CuBa2NaO4 in P4/mmm / the RPA on the volume (on PBEsol's orbitals) / V0 (RPA): 16.04 Å³/atom
Cu2SiS3 in Cmc21 / the RPA on the volume (on PBEsol's orbitals) / V0 (RPA): 17.65 Å³/atom
NaCl / the RPA on the volume (on PBEsol's orbitals) / V0 (RPA): 22.02 Å³/atom [experiment: volume 21.99 Å³/atom (293 K, diffraction)]
chalcopyrite AlCuS2 / the RPA on the volume (on PBEsol's orbitals) / V0 (RPA): 18.55 Å³/atom [experiment: volume 18.38 Å³/atom (diffraction)]
Ba2PI in R-3m / the RPA on the volume (on PBEsol's orbitals) / V0 (RPA): 39.61 Å³/atom
BiLi3O4 in C2/m / the RPA on the volume (on PBEsol's orbitals) / V0 (RPA): 10.25 Å³/atom
NaCoSnO4 in P4122 / the RPA on the volume (on PBEsol's orbitals) / V0 (RPA): 11.72 Å³/atom
MgPo in F-43m / the RPA on the volume (on PBEsol's orbitals) / V0 (RPA): 35.99 Å³/atom
ZnNaPSe4 in I-4 / the RPA on the volume (on PBEsol's orbitals) / V0 (RPA): 27.30 Å³/atom
Li4NaNBr2 in R-3m / the RPA on the volume (on PBEsol's orbitals) / V0 (RPA): 16.33 Å³/atom
GaNaSi2O6 clinopyroxene / the RPA on the volume (on PBEsol's orbitals) / V0 (RPA): 10.53 Å³/atom [experiment: volume 10.42 Å³/atom (235 K, diffraction)]
ZrMgF6 in Fm-3m / the RPA on the volume (on PBE's orbitals) / V0 (RPA): 15.96 Å³/atom